formula, space group, system, expt., method, remark, result
Ga4As3Bi, P-43m, +4.5% shear strain between [001] and [110], -, LDA, "doubtful: the k-mesh, or the interpolation on it, may be too coarse", strain energy 6.548 meV atom⁻¹; tangential stress 1.979 GPa
LiIrPb2O6, R3, -, -, r²SCAN, -, atomic volume 13 Å3/atom
orthorhombic PbH3BrClF, #62, -, -, DD-RSH-CAM, -, calculated energy gap 6.0 eV
orthorhombic MoRh5, #65, -, -, GGA-PBEsol, -, bulk modulus B 295 GPa
RbTe, Pbam, +1.6% uniaxial strain along [100], -, MACE-MPA-0 (machine-learned potential), -, atomic volume 43 Å3/atom
monoclinic Mg3CdPbSeTe4, #8, -, -, r²SCAN, -, atomic volume 35 Å3/atom
monoclinic WTi2S6, #12, -, -, PBEsol+DMFT, -, largest paramagnetic-state d-shell local moment at long times 0.077 μ_B; highest instantaneous on-site magnetic moment of the d electrons 1.482 μ_B; mass enhancement m*/m 1.045
H8TiP2F6, P-3m1, -, -, SevenNet-l3i5+D3(BJ) (machine-learned potential), -, lowest optical phonon frequency at Γ (imaginary shown as negative) 39.74 cm⁻¹
Cs2NaInF6 double perovskite, -, -, -, B1WC, -, calculated energy gap 7.5 eV
trigonal LaIrSbO6, #149, -4.5% biaxial strain parallel to (0001), -, LDA (VWN), -, magnetic moment per atom 0.1 μB per atom
rock-salt ZnO, -, uniaxially strained by -1.5% along [001], "unstrained ZnO (P63mc): volume 11.90 Å³/atom (293 K, diffraction)", GGA-PBEsol, -, atomic volume 10 Å3/atom
tetragonal ordered Ga0.8Al0.2P, #119, pressurized to 4.5 GPa, -, GGA-PBEsol, -, median of the energy distribution of optical transitions 4.620 eV
tetragonal ordered Zr0.8Ti0.2Mg, #123, -, -, r2SCAN+rVV10, -, density of states N(E) averaged over approximately E_F ± 0.2 eV 0.604 states/eV per atom
Ca2Ta2O7, Fd-3m, -, volume 12.67 Å³/atom (diffraction), PET-OMAD-S (machine-learned potential), -, atomic volume 13 Å3/atom
CaCu4In, F-43m, at 6 GPa, -, r2SCAN+rVV10, -, density of states N(E) averaged over approximately E_F ± 0.2 eV 0.424 states/eV per atom
hexagonal W2GaC, #194, in the Cr2GaC lattice, -, LDA, -, density of states N(E) averaged over approximately E_F ± 0.2 eV 0.459 states/eV per atom